Simulation summary

cadmium iron oxide CdFeO2 (P4/mmm)
functional: PBEsol
mean density of states in a window of roughly ±0.2 eV centred on EF: 0.828 states/eV per atom
average Fermi velocity: 1.506 10⁵ m/s
spin polarization near the Fermi level: -98.20 %
polycrystalline shear modulus in the Voigt-Reuss-Hill approximation: 42.33 GPa
Hill-averaged Young's modulus: 116.9 GPa
stiffness matrix element C11: 229.6 GPa

Al2PAs (P-4m2)
functional: r2SCAN
total energy with respect to the Cm structure: -0.28 meV atom⁻¹

Al2ScBN4 (Amm2)
functional: PBE+D3(BJ)
remark: doubtful: the gap is so narrow that the bands may be inverted
electron effective mass m*: 0.29 mₑ

wurtzite SiGe, +1.2% (0001) biaxial strain
functional: MACE-MPA-0 (machine-learned potential)
remark: without LO-TO splitting
highest phonon wavenumber at q = 0 (without LO–TO splitting): 307 1/cm
experimental value: Si0.5Ge0.5 (diamond-type random alloy, Fd-3m): highest zone-centre phonon 490 cm⁻¹ (film, 300 K, Raman scattering)